First-principles data

[PBE+D3(BJ)] WMoS₂Se₂ (Pm), (001) plane strained biaxially by -4.5%: mean atomic volume = 17 Å^3/atom
[r2SCAN meta-GGA] HfZr₂TiSi₈ (Cm): mean atomic volume = 16 Å^3/atom
[PET-OMat-S (machine-learned potential)] AlCo₃ (P6̄m2), under 20 GPa pressure: mean atomic volume = 10 Å^3/atom
[DFT (PBEsol)] NaZn₂BO₃F₂ (R3̄c), under 5 GPa pressure: mean atomic volume = 11 Å^3/atom
[r2SCAN meta-GGA] Pb₂BiTaO₆ (P4/mmm): mean atomic volume = 15 Å^3/atom
[PET-OMat-S (machine-learned potential)] MnN (I-4m2), -0.75% biaxial strain in the (001) plane: mean atomic volume = 10 Å^3/atom
[TPSS] dhcp copper: mean atomic volume = 11 Å^3/atom [experiment: Cu (Fm-3m): volume = 11.58 Å³/atom (diffraction)]
[GFN1-xTB (tight binding)] 10H-SiC (P3m1), -2% uniaxial strain along [0001]: mean atomic volume = 11 Å^3/atom [experiment: unstrained SiC (P3m1): volume = 10.34 Å³/atom (diffraction)]
[r2SCAN+rVV10] Mn3C (Cmcm), at 6 GPa (remark: doubtful): mean atomic volume = 9 Å^3/atom
[PET-OMat-S (machine-learned potential)] RuBiFe2O6 (R3), at 3 GPa: mean atomic volume = 12 Å^3/atom
[r2SCAN meta-GGA] SnGe₃ (P3m1), (112̄0) plane strained biaxially by +1.5%: mean atomic volume = 26 Å^3/atom
[SevenNet-l3i5+D3(BJ) (machine-learned potential)] HfZr4O10 (I4/mmm), -0.75% biaxial strain in the (001) plane: mean atomic volume = 11 Å^3/atom